Calculated properties

When Pt2CaP2 (I4/mmm) is calculated with DFT-PBEsol, the atomic volume is 16.6 Å^3/atom.
We ran CHGNet 0.3.0 (machine-learned potential) on SnSi3O8 (Pmmm) (ε_biax = +2% in the (001) plane) and found that its atomic volume is 9.5 Å^3/atom.
When orthorhombic Cu3AsS4 (ε_biax = -0.5% in the (001) plane) is calculated with DFT-PBE, the atomic volume is 18.7 Å^3/atom. When unstrained Cu3AsS4 (Pmn21) is measured, the volume is 18.37 Å³/atom (diffraction).
We ran MACE-MPA-0 (machine-learned potential) on Zn10CdCa (P6/mmm) (ε_[11-20] = +2.4%, uniaxial) and found that its atomic volume is 17.5 Å^3/atom.
We ran PBE+U on VNaRbO3 (Cmcm) and found that its atomic volume is 15.4 Å^3/atom.
We ran Vashishta (force field) on 4H-SiC (ε_biax = -3% in the (0001) plane) and found that its atomic volume is 9.9 Å^3/atom. Experimentally, unstrained SiC (R3m) has a volume of 10.34 Å³/atom (diffraction).
When NbTaNa2O6 (P4/mmm) is calculated with SevenNet-0 (machine-learned potential), the atomic volume is 12.8 Å^3/atom.
We ran PET-OMAD-S (machine-learned potential) on NaCl-type SrSe and found that its atomic volume is 29.7 Å^3/atom. Experiment gives it a volume of 30.23 Å³/atom (diffraction).
We ran DFT-PBE on AlMn (P4/mmm) and found that its atomic volume is 13.2 Å^3/atom.
When L12 FePt3 (Pm-3m) is calculated with EAM (force field) (remark: not the ground state), the atomic volume is 13.9 Å^3/atom. In the lab, it shows a volume of 14.42 Å³/atom (diffraction).
We ran PET-OMat-S (machine-learned potential) on SnPbO3 (P4mm) (at a pressure of 4 GPa) and found that its atomic volume is 13.9 Å^3/atom. When SnPbO3 (Fd-3m) at ambient pressure is measured, the volume is 15.39 Å³/atom (diffraction).
When rock salt WN is calculated with PW91, the atomic volume is 10.3 Å^3/atom. Measurements on WN (P-6m2) find a volume of 10.23 Å³/atom (diffraction).